Computed values

LuFeNO (P4/mmm), (110) surface, 4.6 Å film | r2SCAN meta-GGA | magnetic moment per atom: 1.00 μB/atom
(110)-oriented Zn$_{2}$MgTe$_{3}$ surface (C222$_{1}$), d$_{slab}$ = 11.8 Å | r2SCAN meta-GGA | ionisation energy: 5.85 eV
HfNiAs$_{2}$, (100) film, roughly 10 angstroms thick, using the ordered phase's crystallographic axes, outermost arsenic atoms replaced by phosphorus | GGA-PBEsol | electron work function: 4.63 eV
(10$\bar{1}$0)-oriented HgCd$_{2}$O$_{3}$ surface (R$\bar{3}$m), d$_{slab}$ = 3.9 Å | r²SCAN+D4 | DOS within ~0.2 eV of E$_{F}$: 0.331 states/eV per atom
ZnAu$_{6}$Nb (P4/mmm) | optB88-vdW | DOS within ~0.4 eV of E$_{F}$: 0.826 states/eV per atom
ordered Ge$_{0.0625}$Si$_{0.9375}$ (Pmm2), neutral Si self-interstitial, 32-atom host supercell, Si-rich regime | HSE06 hybrid DFT (remark: doubtful: it includes the strain energy of another functional's geometry) | E$_{f}$: 4.61 eV
(10$\bar{1}$0)-oriented ZnLaMg surface (P$\bar{6}$2m), d$_{slab}$ = 12.7 Å | GGA-PBEsol | electron work function: 2.88 eV
Pb$_{2}$SrO$_{2}$Cl$_{2}$ (C2/m), neutral vacant Pb site, 28-atom host supercell, chemical potentials taken from the elemental phases | HSE06 hybrid DFT (remark: doubtful: it includes the strain energy of another functional's geometry) | E$_{f}$: 4.19 eV
Mg2Rh5CoB2 (P4/mbm), neutral Mg vacancy, 40-atom cell | r2SCAN meta-GGA | DOS within ~0.4 eV of E$_{F}$: 0.436 states/eV per atom | spin polarization P close to the Fermi level: -21.96 % | total spin magnetic moment of the cell: 12.83 μB | largest single-site spin moment (m$_{max}$): 2.350 μB
FeMnV$_{6}$Zr (Cm) | GGA-PBEsol | polycrystalline P-wave velocity: 6.083 km s⁻¹ | transverse elastic wave velocity in the polycrystal: 2.672 km s⁻¹ | θ$_{D}$^el: 381.1 K
GaTi$_{4}$C$_{2}$S (P$\bar{6}$m2), neutral vacant S site, 32-atom host supercell, chemical potentials taken from the elemental phases | PET-OMat-S (machine-learned potential) | E$_{f}$: 3.40 eV
GaPtV (Cmcm), neutral vacant Pt site, simulation box of 24 atoms | HSE06 hybrid DFT | DOS within ~0.4 eV of E$_{F}$: 0.325 states/eV per atom | total spin magnetic moment of the cell: 0.000 μB | largest single-site spin moment (m$_{max}$): 2.284 μB
Bi (P63/mmc), (10-10) surface, 9.3 Å film | GGA-PBEsol | electron work function: 4.09 eV [expt.: Bi (A7, R-3m): work function 4.36 eV (photoelectric)]
(001)-oriented lambda-manganese dioxide surface, d$_{slab}$ = 8.0 Å | PET-OMat-S (machine-learned potential) (remark: not the ground state) | surface energy γ: 1.02 J m⁻²
UBiTe (P4/nmm), (101) surface, 7.8 Å film | DFT-LDA (remark: doubtful: it includes the strain energy of another functional's geometry) | surface energy γ: 0.89 J m⁻²
Pb4Cd2TeSSe4 (C2) | GGA-PBEsol (remark: doubtful: it relaxed to a cell whose proportions differ from the given one's by over 8%) | V/N: 26.8 Å^3/atom
K2NiF4-type Ca2SiO4 (I4/mmm), Au substituting for Si, 1 in 5 | GGA-PBEsol | substitutional energy: 10.98 eV
NiPd$_{4}$, (001) film, ~9 Å thick ({100} of the parent cubic lattice), outermost Pd replaced by Li | PBEsol+SOC | magnetic moment per atom: 0.15 μB/atom
CoRu$_{5}$NbTa (P4/mmm), substitutional Ni on the Co site, 1 of 4 replaced | r2SCAN meta-GGA | DOS within ~0.4 eV of E$_{F}$: 1.038 states/eV per atom
W$_{2}$Nb$_{2}$CN$_{3}$ (P3m1), substitutional Bi on the W site (site 1 of 4), x_Bi = 8.33% | r2SCAN meta-GGA | a-axis length: 2.943 Å | unit cell dimension c: 23.05 Å | avg. dopant–NN distance (6 neighbors): 2.410 Å | ΔV/V (per-atom volumes): 2.093 %
Cs2TlAs (P21/m), (010) surface, 7.5 Å film | WC | theoretical electronic band gap: 0.57 eV
Ni$_{3}$Nb (R$\bar{3}$m) | PET-OMat-S (machine-learned potential) | ΔH$_{f}$: -0.23 eV atom⁻¹ [expt.: Ni3Nb (Pmmn): formation enthalpy -127.2 kJ/mol (powder, calorimetry)]
Hg$_{3}$CdSe$_{2}$S$_{2}$ (Cmm2) | PBEsol+D3(BJ) (remark: doubtful: it includes the strain energy of another functional's geometry) | formation energy referenced to the P$\bar{4}$3m phases of CdHg$_{3}$Se$_{4}$ and CdHg$_{3}$S$_{4}$: 4.416 meV atom⁻¹
NbMg$_{4}$SbAs$_{6}$ (Cm) | DFT-LDA (remark: doubtful: it includes the strain energy of another functional's geometry) | ΔH$_{f}$: -0.19 eV atom⁻¹